Calculated properties

r2SCAN meta-GGA predicts that triclinic Hg2InAlI4 (#1) (+0.75% biaxial strain parallel to (001)) (remark: without LO-TO splitting) has a top zone-centre optical mode of 335 cm-1. DFT (PBEsol) predicts that fluorite-type MgF2 (remark: without LO-TO splitting) has a top zone-centre optical mode of 397 cm-1. In the lab, MgF2 (P42/mnm) shows a highest zone-centre phonon of 515 cm⁻¹ (polarized Raman scattering at room temperature). GFN1-xTB (tight binding) predicts that In5NP3As (Imm2) (remark: without LO-TO splitting) has a top zone-centre optical mode of 385 cm-1. rVV10 predicts that laitakarite (Bi4Se3) (remark: without LO-TO splitting) has a top zone-centre optical mode of 153 cm-1. r2SCAN meta-GGA gives monoclinic Rb2H2S (#15) (remark: without LO-TO splitting) a top zone-centre optical mode of 4256 cm-1. r2SCAN meta-GGA predicts that ZrMo2O8 (C2/c) (+2% uniaxial strain along [100]) (remark: without LO-TO splitting) has a top zone-centre optical mode of 1021 cm-1. r2SCAN meta-GGA gives orthorhombic Ag2CdSiS2Se2 (#42) (remark: without LO-TO splitting) a top zone-centre optical mode of 468 cm-1. DFT (PBEsol) predicts that orthorhombic Ba4BiAsO8 (#65) (-0.75% [100] uniaxial strain) (remark: without LO-TO splitting) has a top zone-centre optical mode of 658 cm-1. PET-MAD-S 1.6 (machine-learned potential) predicts that CaRh2TlSi (I4mm) (at 5 GPa) (remark: without LO-TO splitting) has a top zone-centre optical mode of 400 cm-1. r²SCAN+rVV10 gives trigonal Ta2MoSe4Te2 (#156) (remark: without LO-TO splitting) a top zone-centre optical mode of 294 cm-1. r2SCAN meta-GGA gives monoclinic Lu2BiAsO8 (#5) (using the Lu2BiSbO8 cell parameters) (remark: without LO-TO splitting) a top zone-centre optical mode of 809 cm-1. DFT (PBEsol) gives Ga2SbBi (I-42d) (remark: without LO-TO splitting) a top zone-centre optical mode of 209 cm-1.